Simulation summary

Crystal	Symmetry	Case	Method	Remark	ΔE_f [eV per atom]	experimental value
InGaAlAs3	Imm2	-	LDA	-	-0.34	-
WMoSe₄	-	2D sheet	PW91	doubtful: it includes the strain energy of another functional's geometry	-0.48	-
Ge₃N₄	I-43d	-	PET-OMat-S (machine-learned potential)	-	-0.05	Ge3N4 (phase not stated): formation enthalpy = -15.7 kcal/mol (298 K)
RbCl₃	I4/mmm	-	PET-MAD-S 1.6 (machine-learned potential)	doubtful: it relaxed to a cell whose proportions differ from the given one's by over 8%	-0.76	-
GaAlPSb	Pmm2	-	LDA	-	-0.26	-
Hf₄S₅TeSe₂	Cm	-	LDA	doubtful: it includes the strain energy of another functional's geometry	-1.45	-
Cd₄Mn₇CoO₁₆	P-4m2	-	PBE+U	-	-1.65	-
TaNb	Cmmm	-	r²SCAN	-	0.00	-
AuGaO₂	P4/mmm	-	MACE-MPA-0 (machine-learned potential)	doubtful: it includes the strain energy of another functional's geometry	-0.48	-
ZrSiC₂	P3m1	-	SevenNet-0 (machine-learned potential)	-	-0.12	-
Bi₂CoAlO₆	Pmm2	-	rev-vdW-DF2	not the ground state	-1.71	-
Sc2AlN3	P-3m1	-	SevenNet-l3i5 (machine-learned potential)	-	-1.65	-
Sr2HfPbO6	I4/m	-	LDA	-	-2.86	-
InGaAs₂	R-3m	-	LAK	doubtful: it includes the strain energy of another functional's geometry	0.03	-
CrPtTe₄	P2/m	-	rev-vdW-DF2	-	-0.24	-
AlIn3P4	P-43m	-	LDA	doubtful: it includes the strain energy of another functional's geometry	-0.30	-
Co₂NiSi₆	Immm	-	r²SCAN	doubtful: it includes the strain energy of another functional's geometry	-0.43	-
Pb₂HfTiO₆	Pmm2	-	GGA-PBE	-	-2.45	-
CdI2-type MgBr₂	-	-	SevenNet-0+D3(BJ) (machine-learned potential)	-	-1.76	formation enthalpy = -517 kJ/mol, or -1.79 eV/atom (trigonal)
Ge₃As₄	P6₃/m	-	PBE+D3(BJ)	doubtful: it includes the strain energy of another functional's geometry	0.26	-
CuAlTe₂	I-42d	-	GGA-PBE	-	-0.36	-
ScInN2	Cmmm	-	GGA-PBE	-	-0.75	-
BaSrTi₂O₆	Amm2	-	GGA-PBE	doubtful: it includes the strain energy of another functional's geometry	-3.08	-
cubic Laves phase Au₂Pb	-	-	PET-MAD-S 1.6 (machine-learned potential)	-	-0.05	formation enthalpy = -9.3 kJ/mol (298 K, drop solution calorimetry in liquid lead)